Calculations on KN₃ [#166] with GGA-PBEsol yield an average volume per atom of 20.2 Å^3/atom. In the lab, KN3 (I4/mcm) shows a volume of 16.62 Å³/atom (diffraction).